Benchmark for AuCu3-type PuPd3 (Pm-3m)

Volume. Calculations give 17.7 Å³/atom with r2SCAN. Measurements give 16.94 Å³/atom (diffraction) and 17.29 Å³/atom (diffraction).

Band gap. Calculations give 0.00 eV with r2SCAN. Experiment gives 0 eV (AuCu3 type, a metal, no gap).